Q: What does r2SCAN give for AlGa3O6 (Cm)?
A: The volume is 10.3 Å³/atom.

Task: estimate the r2SCAN result for a neutral Te self-interstitial (Teᵢ) in orthorhombic CsGdCdTe₃ (#63) (36-atom host supercell) (remark: doubtful).
Answer: net spin moment of the cell 42 μB

Q: What does PBE give for the rhombohedral Au₂InSnSb₂(112̄0) surface (#160) (7.3-Å-thick slab)?
A: The work function is 4.27 eV.

Q: What does PBE+D3 give for a neutral Zn vacancy defect (Vac_Zn) (site 6 of 6) in trigonal Zn₂SSe (#156) (supercell size: 36 atoms, reference: pure elements) (remark: doubtful: it includes the strain energy of another functional's geometry)?
A: The formation energy is 3.32 eV.

Task: estimate the HSE06@PBE result for Cs2PdBiAs (Amm2).
Answer: theoretical band gap 1.04 eV

Task: estimate the r2SCAN result for a neutral O vacancy defect (Vac_O) (site 2 of 2) in hexagonal WO₃ (#191) (24-atom host supercell).
Answer: theoretical widest gap near the Fermi level 1.172 eV and theoretical gap between filled and empty levels 0.000 eV
In experiments on WO3 (P6/mmm), the band gap is 2.81 eV (nanostructure, UV-vis diffuse reflectance).

Q: What does r2SCAN give for the trigonal BaCaGa₄P₄(112̄0) surface (#164) (3.9-Å-thick slab)?
A: The ionization energy is 3.43 eV.

Task: estimate the MACE-MPA-0 (machine-learned potential) result for monoclinic PdNi₃Si₄ (#6).
Answer: bulk modulus 159 GPa

Q: What does LDA give for Sn substituting for Ta in TaTi3Si4 (Pmmm) (1 in 4)?
A: The density of states within about 0.4 eV of the Fermi level is 0.575 states/eV per atom.

Q: What does PBEsol give for Sb on the Ge site (Sb_Ge) (4-fold site) in monoclinic Ge₃C (#12) (3.33% Sb-doped)?
A: The density of states within about 0.4 eV of the Fermi level is 0.106 states/eV per atom.

Task: estimate the PBE result for Ag on the Ni site (Ag_Ni) in tetragonal CoNiSi₄ (#123) (1 in every 4 substituted).
Answer: substitution energy 3.23 eV

Q: What does GFN1-xTB (tight binding) give for a sheet of NbMoSe4?
A: The density of states within about 0.4 eV of the Fermi level is 0.711 states/eV per atom.

Task: estimate the HSE06 result for a neutral Sn vacancy defect (Vac_Sn) (site 2 of 3) in triclinic Sn₃ZnO₄ (#2) (32-atom host supercell).
Answer: theoretical widest gap near the Fermi level 1.550 eV and theoretical gap between filled and empty levels 0.069 eV

Task: estimate the optB88-vdW result for a neutral Cu interstitial in Sc2TaNbO8 (P2) (24-atom cell).
Answer: theoretical widest gap near the Fermi level 1.514 eV and theoretical gap between filled and empty levels 0.000 eV

Q: What does PBEsol give for As on the S site (As_S) (site 1 of 3) in monoclinic Na₂Cu₄S₃ (#12) (8.33% As-doped)?
A: The lattice constant a is 15.96 Å, the lattice constant b is 3.758 Å, the lattice constant c is 10.23 Å, the mean distance from the doped site to its 3 nearest neighbours is 2.330 Å and the change in volume per atom is 1.253 %.

Task: estimate the LDA result for a free-standing 2D crystal of rhombohedral Hf₂ZrS₆ (#148) (number of layers: 2).
Answer: ionization energy 6.49 eV

Q: What does PBEsol give for orthorhombic Ta₂NbAlCN₃ (#25)?
A: The theoretical band gap is 0.00 eV.

Q: What does PBE give for the rhombohedral Sb(0001) surface (#166) (7.4-Å-thick slab) (remark: doubtful)?
A: The density of states within about 0.2 eV of the Fermi level is 0.089 states/eV per atom.

Task: estimate the PBE+D3(BJ) result for the orthorhombic AgCuS(010) surface (#63) (6.8-Å-thick slab) (remark: doubtful: it includes the strain energy of another functional's geometry).
Answer: surface energy 0.73 J/m2

Task: estimate the rev-vdW-DF2 result for orthorhombic WMo₃S₈ (#25).
Answer: theoretical widest gap near the Fermi level 0.850 eV and theoretical gap between filled and empty levels 0.850 eV

Q: What does SevenNet-0 (machine-learned potential) give for the orthorhombic CoNiGeSi(110) surface (#25) (9.0-Å-thick slab)?
A: The surface energy is 0.69 J/m2.

Q: What does HSEsol give for Al on the Si site (Al_Si) (site 2 of 2) in monoclinic GeSi₂N₄ (#11) (1 in every 8 substituted)?
A: The theoretical widest gap near the Fermi level is 4.198 eV, the theoretical gap between filled and empty levels is 0.000 eV, the net spin moment of the cell is 1 μB and the largest spin moment on one atom is 0.268 μB.

Q: What does PBEsol give for a (110) thin film of YCu (about 7 Å thick, with zirconium in place of the outermost yttrium)?
A: The net magnetic moment is 0.00 μB/atom.

Q: What does PBEsol give for rhombohedral Sc₃GaO₆ (#146)?
A: The energy of mixing from Ga2O3 and Sc2O3 in the R-3 structure is 16.95 meV/atom.